First-principles data

Formula; Symmetry; System; Functional; Average volume per atom [Å³/atom]; experiment
YAgS2 (yttrium silver sulfide); C2; -; DFT-r2SCAN; 22.2; -
ordered Nb0.5Ta0.5Mo2; Cmmm; -; DFT-PBEsol; 16.0; -
Ru2Ni4AlGe5 (ruthenium nickel aluminum germanide); I4/mmm; -; r2SCAN+rVV10; 12.6; -
antifluorite Li2O; -; (110) plane strained biaxially by -1.5%; DFT (LDA); 7.4; unstrained Li2O (Fm-3m): volume 8.18 Å³/atom (diffraction)